| Formula | Symmetry | System | Theory | Volume per atom [A^3/atom] | observed |
|---|---|---|---|---|---|
| C<sub>14</sub>H<sub>10</sub>N<sub>2</sub> | P2<sub>1</sub>/c | - | r2SCAN+D3(BJ) | 9.0 | volume 9.51 Å³/atom (296 K, diffraction) |
| AgBiTe<sub>2</sub> (silver bismuth ditelluride) | R-3m | R-3m starting geometry | LDA | 27.4 | AgBiTe2 (P-3m1): volume 29.89 Å³/atom (diffraction) |
| IrSF | P3m1 | - | r2SCAN+rVV10 | 15.2 | - |
| Zr<sub>6</sub>RuRh | I4/mmm | (001) biaxial strain, ε = -1.2% | r2SCAN+rVV10 | 19.7 | - |
| Ni<sub>6</sub>CuAgAl<sub>4</sub> | I4/mmm | - | r2SCAN | 11.9 | - |
| Cr2TaMoC4 | Pmm2 | Pmm2 order with 22% unlike pairs | r2SCAN | 9.7 | - |
| Sc2VPO8 | I-4m2 | at 6 GPa | LAK | 11.0 | - |
| Ag<sub>3</sub>POSe<sub>3</sub> | Cm | - | r2SCAN | 22.8 | - |
| ordered AlP<sub>0.5</sub>As<sub>0.5</sub> | R-3m | - | SOGGA | 22.2 | - |
| La2YScO6 | P-6m2 | -2% uniaxial strain along [0001] | PBEsol | 19.1 | - |
| As<sub>2</sub>O<sub>3</sub> (diarsenic trioxide) | R3m | -3% uniaxial deformation along [1-100] | HSE06+D3 | 18.3 | unstrained As2O3 (P21/c): volume 16.25 Å³/atom (100 K, diffraction) |
| C<sub>16</sub>H<sub>4</sub>Cl<sub>4</sub>N<sub>4</sub> | P-1 | under 6 GPa | r2SCAN+D3(BJ) | 10.1 | C16H4Cl4N4 (P-1) at ambient pressure: volume 12.89 Å³/atom (296 K, diffraction) |
| Pt<sub>3</sub>In | I4/mmm | +2.4% uniaxial deformation along [110] | LDA | 15.9 | unstrained Pt3In (Pm-3m): volume 15.86 Å³/atom (diffraction) |
| MgPd<sub>2</sub>Ag | P4/mmm | - | AM05 | 15.5 | - |
| ScGeSe<sub>3</sub> | Cmc2<sub>1</sub> | - | rev-vdW-DF2 | 24.0 | - |
| Cu<sub>3</sub>Se<sub>2</sub> | R32 | (0001) biaxial strain, ε = +2.4% | r2SCAN | 17.1 | unstrained Cu3Se2 (P-421m): volume 17.54 Å³/atom (diffraction) |
| Sc<sub>3</sub>Hf<sub>2</sub>TaPt<sub>6</sub> | Cmmm | - | PBEsol | 17.4 | - |
| Ti<sub>2</sub>VPtN | P4/mmm | - | PBEsol | 12.9 | - |
| La4PdAg3 | Pmm2 | +1.5% biaxial strain in the (001) plane | HISS+SOC | 29.0 | - |
| ordered Cs<sub>2</sub>Rb<sub>0.5</sub>K<sub>0.5</sub>Bi | P-62m | - | r2SCAN | 54.9 | - |
| TiVMoGa<sub>4</sub> | I-4m2 | - | HSE06 | 15.1 | - |
| In7GaTe3Se5 | P3m1 | +3% biaxial strain in the (0001) plane | HSE06+D3 | 33.1 | - |
| PtPdIn<sub>4</sub> | P4/mmm | - | PBEsol | 21.4 | - |
| Ir6Zn3Al2Ga | Cmmm | - | HSE06 | 13.5 | - |